{"formula": "Hf2N2Te", "sg": "No. 71", "xc": "WC", "calculated minimum direct band gap [eV]": 0.709}
{"formula": "HfPt2Ni", "sg": "No. 139", "xc": "DFT (r2SCAN)", "ρ(300 K) [μΩ·cm]": 14.2}
{"formula": "Fe3PbSi2", "sg": "No. 187", "xc": "DFT (LDA)", "remark": "doubtful: it includes the strain energy of another functional's geometry", "E_form [eV atom⁻¹]": 0.10}
{"formula": "MgPd2O3", "sg": "No. 71", "xc": "PET-OMat-S (machine-learned potential)", "average volume per atom [Å³/atom]": 11.0}
{"formula": "V5Mo", "sg": "No. 164", "case": "biaxial ε∥ = -1.2%, (0001) plane", "xc": "DFT (r2SCAN)", "D(E) averaged from about 0.2 eV below to about 0.2 eV above EF [states/eV per atom]": 1.398, "energy relative to the unstrained structure [meV atom⁻¹]": 1.952, "mean in-plane normal stress in the tension-positive convention [GPa]": -1.755}
{"formula": "Cd5HgO6", "sg": "C2/m", "xc": "DFT (PBEsol)", "E_form [eV atom⁻¹]": -0.92}
{"formula": "α-NaFeO2-type SrHfN2", "xc": "DFT (PBEsol)", "remark": "without LO-TO splitting", "highest-frequency Γ mode without LO–TO splitting [cm^-1]": 601}
{"formula": "ordered Hf2CSi0.5Sn0.5", "sg": "No. 187", "xc": "r²SCAN-L", "D(E) averaged from about 0.2 eV below to about 0.2 eV above EF [states/eV per atom]": 0.322}
{"formula": "8H-silicon carbide", "sg": "No. 186", "experiment": "volume 10.34 Å³/atom (8-layer polytype, diffraction)", "xc": "DFT (PBEsol)", "average volume per atom [Å³/atom]": 10.4}
{"formula": "WRu", "sg": "No. 51", "xc": "hybrid DFT (HSE06)", "remark": "doubtful: it includes the strain energy of another functional's geometry", "E_form [eV atom⁻¹]": 0.10}
{"formula": "TlSrFCl2", "sg": "No. 11", "xc": "rVV10", "GH [GPa]": 8.05, "modulus of elasticity (Hill average) [GPa]": 21.52, "Poisson's ratio (Hill)": 0.337}
{"formula": "AuAg", "sg": "No. 12", "xc": "EAM (force field)", "Γ-point frequency of the computational cell's topmost phonon branch [cm^-1]": 156.7}
{"formula": "K2AgIrCl6", "sg": "No. 164", "case": "+1% axial strain in the [1-100] direction", "xc": "DFT (PBEsol)", "average volume per atom [Å³/atom]": 27.1}
{"formula": "BiScO2S", "sg": "No. 99", "xc": "RPA@r²SCAN", "E_form [eV atom⁻¹]": -2.19}
{"formula": "CsNa2I3", "sg": "No. 164", "xc": "DFT (LDA)", "bulk modulus K [GPa]": 20}
{"formula": "Mg2ScZrAu2In2", "sg": "No. 115", "xc": "DFT (r2SCAN)", "D_calc [g/cm³]": 8.370, "mean distance to the closest neighbouring atom [Å]": 2.952, "lattice constant a [Å]": 4.818, "cell length c [Å]": 6.909, "⟨d⟩ from the In site to its 8 NNs [Å]": 2.964}
{"formula": "cubic boron arsenide", "sg": "No. 216", "case": "uniaxial strain ∥ [001]: +2%, transverse dimensions constant", "experiment": "unstrained BAs (F-43m): smallest direct gap 4.12 eV (298 K, ellipsometry)", "xc": "WC", "calculated minimum direct band gap [eV]": 3.144}
{"formula": "ScTa2Ru3", "sg": "No. 123", "xc": "DFT (PBEsol)", "ρ(300 K) [μΩ·cm]": 49.6}
{"formula": "Sn3Cu2In", "sg": "No. 187", "xc": "DFT (r2SCAN)", "D(E) averaged from about 0.2 eV below to about 0.2 eV above EF [states/eV per atom]": 0.397, "direction-averaged Drude plasma frequency [eV]": 8.096, "basal-plane Drude plasma energy ħω_p [eV]": 8.401, "intraband plasma frequency ωp (E ∥ c) [eV]": 7.448, "directionally averaged resistivity–mean free path product [10⁻¹⁶ Ω m²]": 9.047, "in-plane ρλ product [10⁻¹⁶ Ω m²]": 8.714}
{"formula": "Cu3Al", "sg": "Imm2", "case": "on the lattice of Ag3Al", "xc": "DFT (r2SCAN)", "D(E) averaged from about 0.2 eV below to about 0.2 eV above EF [states/eV per atom]": 0.342, "mean Fermi speed [10⁵ m/s]": 8.746}
{"formula": "ordered Hf0.5Zr0.5CoAs", "sg": "No. 115", "xc": "DFT (PBEsol)", "lowest zone-center optical phonon frequency (negative if imaginary) [cm^-1]": 124.0}
{"formula": "BC8 silicon", "case": "-1.5% axial strain in the [001] direction", "experiment": "unstrained Si (Ia-3): volume 18.26 Å³/atom (diffraction)", "xc": "modified Tersoff (force field)", "average volume per atom [Å³/atom]": 18.1}
{"formula": "CdPb2S3", "sg": "No. 71", "case": "+1.6% (001) biaxial strain, out-of-plane dimension fixed", "xc": "DFT (r2SCAN)", "lowest zone-center optical phonon frequency (negative if imaginary) [cm^-1]": -65.93, "average electronic part of the relative permittivity": 11.27, "orientationally averaged refractive index in the long-wavelength limit": 3.358}
{"formula": "GaSnSb", "sg": "P-3m1", "case": "+1.5% uniaxial strain along [1-100]", "xc": "MACE-MPA-0 (machine-learned potential)", "remark": "without LO-TO splitting", "highest-frequency Γ mode without LO–TO splitting [cm^-1]": 204}